Ti3Sb (space group Pm-3n) by r2SCAN meta-GGA -> cell volume per atom 17.6 Å3/atom [observed: volume 17.76 Å³/atom (diffraction)]
Al4AsSb3 (space group Amm2) by PET-OMat-S (machine-learned potential) -> cell volume per atom 28.5 Å3/atom
10H-silicon carbide (space group P3m1, trigonal), -1% uniaxial strain along [0001] by DFT (PBEsol) -> cell volume per atom 10.3 Å3/atom [observed: unstrained SiC (P3m1): volume 10.34 Å³/atom (diffraction)]
Nb$_{10}$MnRe (space group I4/mmm, tetragonal) by r2SCAN meta-GGA -> cell volume per atom 17.1 Å3/atom
HfV$_3$Si$_2$C$_2$ (space group P3m1, trigonal) by PET-OMat-S (machine-learned potential) -> cell volume per atom 12.4 Å3/atom
Au$_2$HPS$_4$ (space group P1, triclinic) by DFT (PBEsol) -> cell volume per atom 21.7 Å3/atom
V$_2$Ni (space group C2/m, monoclinic) by r2SCAN meta-GGA -> cell volume per atom 12.1 Å3/atom
Hg$_4$SiGe$_3$Te$_4$ (space group P3m1, trigonal), -1.5% biaxial strain in the (0001) plane by DFT-LDA -> cell volume per atom 24.4 Å3/atom
Ir$_3$Ga$_2$Al (space group P4/mmm, tetragonal) by BEEF-vdW -> cell volume per atom 14.2 Å3/atom
Al$_2$BAs$_3$ (space group P3m1, trigonal), +1% uniaxial strain along [0001] by MS2 -> cell volume per atom 20.0 Å3/atom
CsPbTlCl$_6$ (space group P312, trigonal), +2% biaxial strain in the (11-20) plane by r2SCAN meta-GGA -> cell volume per atom 38.7 Å3/atom
Cu$_2$ZnI$_4$ (space group P$\bar{4}$2m, tetragonal) by DFT-LDA -> cell volume per atom 28.5 Å3/atom
ordered Sn$_{0.5}$Ge$_{0.5}$ (space group P6$_3$mc, hexagonal) by GFN1-xTB (tight binding) -> cell volume per atom 28.3 Å3/atom
LaTaTe4 (space group Cmc21) by DFT (PBEsol) (remark: doubtful: it relaxed to a cell whose proportions differ from the given one's by over 8%) -> cell volume per atom 30.6 Å3/atom
InAlO3 (space group P21/m) by r2SCAN meta-GGA -> cell volume per atom 12.5 Å3/atom
Sb$_2$N$_4$Se$_3$S (space group Cm, monoclinic) by HSE06+D3(BJ) -> cell volume per atom 23.9 Å3/atom
BaBeSbH (space group P3m1, trigonal) by r2SCAN+D4 -> cell volume per atom 21.2 Å3/atom
Bi$_2$TaNbO$_8$ (space group P2, monoclinic) by DFT (PBEsol) -> cell volume per atom 13.1 Å3/atom
tellurium dioxide (TeO$_2$) (space group Fdd2, orthorhombic), +3% biaxial strain in the (001) plane by PET-MAD-S 1.6 (machine-learned potential) -> cell volume per atom 16.4 Å3/atom [observed: unstrained TeO2 (P41212): volume 14.66 Å³/atom (diffraction)]
Cs2RbTlCl4 (space group I4/mmm), +2% uniaxial strain along [001] by HSE06 hybrid DFT -> cell volume per atom 40.4 Å3/atom
Cd$_4$MgSeTe$_4$ (space group R3m, rhombohedral) by DFT (PBEsol) -> cell volume per atom 32.7 Å3/atom
Pb$_4$Br$_4$I$_3$Cl (space group Cm, monoclinic) by rVV10 -> cell volume per atom 38.4 Å3/atom
Sc$_2$NbSiO$_7$ (space group Cm, monoclinic) by r2SCAN meta-GGA -> cell volume per atom 12.7 Å3/atom
SrLiBi (space group P$\bar{6}$m2, hexagonal) by AM05 -> cell volume per atom 29.8 Å3/atom
Ga3BN2As2 (space group Cm) by HSE06 hybrid DFT -> cell volume per atom 14.6 Å3/atom
Zn$_2$SnSe$_4$ (space group I$\bar{4}$, tetragonal), at 6 GPa by r2SCAN meta-GGA -> cell volume per atom 22.9 Å3/atom
Ba$_3$SrSSe$_3$ (space group Pmmm, orthorhombic) by DFT (PBEsol) -> cell volume per atom 32.9 Å3/atom
K2ThCu2S4 (space group C2/m), at 3 GPa by r2SCAN meta-GGA -> cell volume per atom 21.8 Å3/atom
TiNb2RuN4 (space group Pmm2) by r2SCAN+SOC -> cell volume per atom 10.8 Å3/atom
MgCd$_3$SeTe$_3$ (space group Pm, monoclinic) by optB88-vdW -> cell volume per atom 34.2 Å3/atom
HgZn3S2Te2 (space group P3m1) by MACE-MPA-0 (machine-learned potential) -> cell volume per atom 26.4 Å3/atom
YScIn2N4 (space group Pmm2), -1% uniaxial strain along [001] by MS1 -> cell volume per atom 12.9 Å3/atom